Simulation summary

In2Pt5Sc (space group I4/mmm), -1.5% biaxial strain parallel to (001) by r2SCAN-L => N(E) within ~0.2 eV of E_F 0.293 states/eV per atom
Cr2Mg2O7 (space group C2/m), ↑↑ spin arrangement by DFT (PBEsol) => magnetic moment 0.2 μB/atom
Mo3V (space group Fm-3m) by SevenNet-0 (machine-learned potential) => longitudinal sound velocity v_l (polycrystalline) 5.578 km s⁻¹, v_t (polycrystal) 1.560 km s⁻¹, elastic-constant Debye temperature T_D 213.7 K
Al4Au2Ca2PdPt (space group Amm2) by DFT (PBEsol) => volume 19 Å3/atom
Ruddlesden–Popper Co2La3O7 by MACE-MPA-0 (machine-learned potential) => bulk modulus K 131 GPa
digallium pentatelluride (Ga2Te5) (space group I4/m), +3% axial strain in the [100] direction by GW (G0W0 from HSE06) => calculated band gap E_g 1.9 eV [lab value: Ga2Te5 (I4/m): smallest direct gap 1.36 eV (film, optical absorption corrected for scattering)]
Fe7Ni5 (space group Pmm2) by HSE12s => calculated band gap E_g 0.0 eV
BeCuSe2 (space group I-42d), -0.5% axial strain in the [110] direction by HSE06 hybrid DFT => N(E) within ~0.2 eV of E_F 0.515 states/eV per atom
As4Ca2Co3 (space group P4mm) by DFT-LDA => volume 16 Å3/atom
Y2Hf3N4 (space group P-3m1) by HSE06 hybrid DFT => calculated band gap E_g 0.0 eV
ordered FeIr2In0.75Ga0.25 (space group Pm-3m) by AM05 => N(E) within ~0.4 eV of E_F 0.915 states/eV per atom, spin polarization around the Fermi energy -66.17 %, largest atomic spin magnetic moment 3.163 μ_B
GeTi2 (space group I4/mcm) by DFT (PBEsol) => N(E) within ~0.2 eV of E_F 0.525 states/eV per atom, Hill shear modulus 97.79 GPa, E_VRH 237.8 GPa, elastic stiffness constant C11 239.8 GPa, elastic stiffness constant C12 90.45 GPa, elastic stiffness constant C13 80.30 GPa
BaCuNiO5Y (space group P4mm) by DFT (PBEsol) => reflectivity at 589 nm 42.51 %, index of refraction n for 589 nm light 1.363, index of refraction n for 193 nm light 2.128, k (193 nm) 0.701
KLaO6SnZr (space group I-4), -1% biaxial strain parallel to (110) by CHGNet 0.3.0 (machine-learned potential) => volume 14 Å3/atom
ordered BeS0.5Te0.5 (space group I-42d) by r2SCAN meta-GGA => elastic-constant Debye temperature T_D 458.0 K
Rb2KHg3Sb2 (space group R-3m) by MACE-MPA-0 (machine-learned potential) (remark: doubtful: it relaxed to a cell whose proportions differ from the given one's by over 8%) => lowest zone-center optical phonon frequency (negative if imaginary) -38.41 cm⁻¹